O4WZn in #15
functional: r2SCAN+rVV10
V/N: 12 Å³ per atom
experiment: O4WZn (P2/c): volume 11.07 Å³/atom (293 K, diffraction)

CuGa2PtSr in #129, ε_biax = +0.5% in the (001) plane
functional: PBEsol
strain energy: 0.267 meV per atom
mean in-plane stress (negative in compression): 0.290 GPa

CaCu2Ga in R-3m
functional: HSE06
calculated band gap: 0.0 eV

FeGe2MnZr in #119
functional: mTASK
density of states within about 0.2 eV of the Fermi energy: 0.359 states/eV per atom
spin polarisation of the electronic states near the Fermi level: -32.65 %
maximum spin magnetic moment on a single atom: 3.528 μB

CdS in #160, at 3 GPa
functional: HSE06
a: 4.104 Å
c-axis lattice parameter: 30.06 Å
density ρ: 4.925 g cm⁻³
average nearest-neighbor distance: 2.510 Å
distance from sulfur to the closest atom in its first coordination shell: 2.509 Å
distance from S to its farthest first-shell neighbor: 2.514 Å
experiment: CdS (hexagonal, P63mc) at ambient pressure: density 4.824 g/cm³ (single crystal, 298 K)

Cl6IrLiTl in #149
functional: MACE-MPA-0 (machine-learned potential)
remark: doubtful: it relaxed to a cell whose proportions differ from the given one's by over 8%
G_H: 5.57 GPa
polycrystalline Young's modulus (Hill): 14.43 GPa
elastic stiffness constant C11: 23.19 GPa
elastic stiffness constant C12: 11.61 GPa
elastic stiffness constant C13: 6.90 GPa
elastic stiffness constant C33: 14.31 GPa

NiAu in Pm-3m, on the lattice of PdAu
functional: TPSS
calculated band gap: 0.0 eV

In2NSc6 in #225, ε_biax = +1.5% in the (111) plane
functional: LDA
calculated band gap: 0.0 eV

BiO3Sr in #14, ε_biax = +3% in the (010) plane
functional: mBJ
median photon energy of the optical transitions: 4.121 eV

InBi4Se7 in P-3m1, +1% biaxial strain in the (0001) plane
functional: rVV10
remark: doubtful: the average over energy may be far from the value at the Fermi level itself, and can even change the other way
density of states within about 0.4 eV of the Fermi energy: 0.248 states/eV per atom

Ag2SbSnTe4 in #10
functional: PET-OMat-S (machine-learned potential)
compression modulus: 48 GPa

Sc6LuGaO in F-43m, on the lattice of Y6LuGaO
functional: PBEsol
density of states within about 0.2 eV of the Fermi energy: 0.913 states/eV per atom

NiSi2 in #225
functional: PET-OMat-S (machine-learned potential)
wavenumber of the lowest-lying optical phonon at the Brillouin zone centre (negative if imaginary): 292.0 1/cm

CaCu in #194
functional: r2SCAN
remark: doubtful
density of states within about 0.2 eV of the Fermi energy: 0.511 states/eV per atom

O6SnY2Zn in #12, at 2.5 GPa
functional: HSE06
calculated band gap: 4.4 eV

Cd2Sn4Se5Te in P3m1
functional: HSE06
remark: doubtful: it includes the strain energy of another functional's geometry
formation enthalpy: -0.4 eV atom⁻¹

C4CrHfZr2 in #1, P1 ordering
functional: HSE03
net magnetic moment μ: 0.3 μB/atom

ordered CuTe0.5S0.5 in #36
functional: MACE-MPA-0 (machine-learned potential)
G_H: 12.00 GPa
polycrystalline Young's modulus (Hill): 31.45 GPa
Hill-averaged Poisson ratio: 0.310
longitudinal wave velocity of the polycrystalline aggregate: 2.831 km s⁻¹
shear sound speed (polycrystalline): 1.485 km s⁻¹
Debye temperature derived from elastic moduli: 176.8 K

IrCoRhAl4 in Amm2, +2% biaxial strain in the (001) plane
functional: r2SCAN+rVV10
density of states within about 0.2 eV of the Fermi energy: 0.413 states/eV per atom
strain energy: 12.24 meV per atom
mean in-plane stress (negative in compression): 6.686 GPa

ordered Hf0.75Ti0.25Se1.25Te0.75 in #156, under uniaxial strain of +2.4% in the [1-100] direction
functional: TASK
density of states within about 0.4 eV of the Fermi energy: 0.224 states/eV per atom

PbTi5 in #65, ε_biax = -0.5% in the (001) plane
functional: PBEsol
V/N: 18 Å³ per atom

WMoS3Se, sheet, +2% uniaxial strain in its plane, at right angles to a shortest lattice vector
functional: PBEsol
remark: without LO-TO splitting
top zone-centre optical mode: 440 1/cm

As2La2Pd in #194, ε_biax = +2% in the (0001) plane
functional: HSE06
density of states within about 0.2 eV of the Fermi energy: 0.074 states/eV per atom

Co4Mn2Pt3 in #12, ε_biax = -3.6% in the (001) plane
functional: r2SCAN
net magnetic moment μ: 1.8 μB/atom

Cu4FeS7Si2 in #5
functional: HSE06
remark: not the ground state
density ρ: 3.865 g cm⁻³
average nearest-neighbor distance: 2.196 Å
a: 11.62 Å
b: 5.350 Å
c-axis lattice parameter: 8.268 Å
angle between the a and c axes of the conventional cell: 98.96 degrees

C5Si4V in #160
functional: EV93
net magnetic moment μ: 0.1 μB/atom

Nb6WSi in Pm-3, on the lattice of V6WSi
functional: HSE06
calculated band gap: 0.0 eV

FeTi2 in #227
functional: PBEsol
density of states within about 0.4 eV of the Fermi energy: 1.149 states/eV per atom

Cd6SSe2Te3 in Pmm2
functional: PBEsol
compression modulus: 47 GPa

C3HClTe3 in P21/c
functional: rVV10
wavenumber of the lowest-lying optical phonon at the Brillouin zone centre (negative if imaginary): 22.82 1/cm

C6H10N2O4 in Ibam, at 8 GPa
functional: LDA
calculated band gap: 1.3 eV

HgSbAs in C2/m
functional: r2SCAN+D3(BJ)
formation enthalpy: 0.1 eV atom⁻¹